## NbO₆Sr₂Zr (space group I4/m)
CHGNet 0.3.0 (machine-learned potential) results
V/N: 14.0 Å3/atom

## CdO₃SZn₃ (space group Pm), +0.75% biaxial strain in the (001) plane
DFT-PBEsol results
V/N: 14.8 Å3/atom

## wurtzite CSn
PW91 results
orientationally averaged effective hole mass (harmonic average): 0.208 m_e

## GeRb₂Se₃ (space group C2/m)
DFT-PBEsol results
orientationally averaged effective hole mass (harmonic average): 1.522 m_e

## Li₅O₄V (space group Pmn2₁)
PBE+U results
lattice constant a: 7.358 angstrom
b-axis lattice constant: 5.100 angstrom
c-axis length: 5.124 angstrom

## ZnGeTi2O6 (space group R3), -3% biaxial strain in the (0001) plane
PET-MAD-S 1.6 (machine-learned potential) results
strain energy per atom: 15.53 meV/atom
half-trace of the in-plane stress tensor (compression negative): -7.794 GPa

## corundum-type Ga₂O₃
DFT-PBE results
V/N: 10.1 Å3/atom
experimental value: Ga2O3 (C2/m): volume = 10.44 Å³/atom (273 K, diffraction)

## P₂Te₄Ti₃Zr, ultrathin sheet
DFT-PBEsol results
calculated bandgap: 0.00 eV

## Si₄TiZr (space group F222), +1.12% shear strain between [010] and [100]
DFT-PBE results
mean nearest-neighbor separation: 2.608 angstrom
shortest Zr nearest-neighbour distance: 2.651 angstrom
longest Zr bond length in the first coordination shell: 2.890 angstrom

## AlMn (space group P4/mmm)
DFT (LDA) results
remark: not the ground state; doubtful: it includes the strain energy of another functional's geometry
enthalpy of formation: -0.08 eV/atom
experimental value: AlMn (phase not stated): formation enthalpy = -43.4 kJ/mol, or -0.225 eV/atom

## Cs₂CuF₆ (space group Fm3̄m), -4.5% biaxial strain in the (001) plane
PET-OMat-S (machine-learned potential) results
V/N: 20.3 Å3/atom
experimental value: unstrained Cs2CuF6 (Fm-3m): volume = 19.41 Å³/atom (diffraction)

## ReSeTe (space group P6̄m2)
optB88-vdW results
V/N: 24.6 Å3/atom